1. Fe6 Ru1 (space group C2/m): PBEsol minimum first-shell distance around Ru 2.474 Å, longest Ru–neighbour distance in the first coordination sphere 2.884 Å
2. Mo1 S2 Se2 W1 (space group P3m1), -1% [11-20] uniaxial strain: PET-OMAD-S+D3(BJ) (machine-learned potential) atomic volume 17.4 Å^3/atom
3. S1 Se1 Sn1 (space group C2/m): HSE06 theoretical Eg^dir 1.727 eV
4. PbGe7 (space group P3m1), +1% uniaxial strain along [0001]: SevenNet-0 (machine-learned potential) atomic volume 26.3 Å^3/atom
5. Mo1 S4 Ta1, two-dimensional structure: PBEsol DOS within ~0.2 eV of EF 0.446 states/eV per atom
6. Co1 Ni1 Ru2 Si8 (space group P2/m): PBE atomic volume 14.2 Å^3/atom
7. ordered Si0.5Ge0.5 (space group P3m1), +2.25% [1-100]/[0001] shear strain: GFN1-xTB (tight binding) (remark: doubtful: the gap is so narrow that the bands may be inverted) directionally averaged hole effective mass (harmonic mean) 0.173 m_0
8. V3Fe2PbO8 (space group Ama2): r2SCAN maximum site-projected spin moment 3.680 Bohr magnetons
9. iron (space group Fm-3m): SCAN DOS within ~0.2 eV of EF 1.546 states/eV per atom, average Fermi velocity 3.827 10⁵ m/s, VRH shear modulus G 210.3 GPa, polycrystalline Young's modulus (Hill) 526.1 GPa, elastic stiffness constant C11 502.7 GPa, elastic stiffness constant C12 276.2 GPa; vs experiment: Fe (bcc, Im-3m): shear modulus = 81.6 GPa, Young's modulus = 197 GPa
10. Dy11 Fe4 In5 Tl4 (space group Cmmm): PBE heat of formation -0.29 eV/atom
11. Ba1 O6 Sr1 Ti2 (space group P4/mmm): PBE0 theoretical Eg^dir 4.254 eV; vs experiment: Ba1 O6 Sr1 Ti2 (alloy, Pm-3m): smallest direct gap = 3.96 eV (film, optical transmittance)
12. cubic tungstic oxide, +2.4% (001) biaxial strain, out-of-plane dimension fixed: TASK theoretical Eg^dir 2.162 eV; vs experiment: unstrained WO3 (P21/c): smallest direct gap = 3.5 eV (direct optical gap, photoelectrochemical)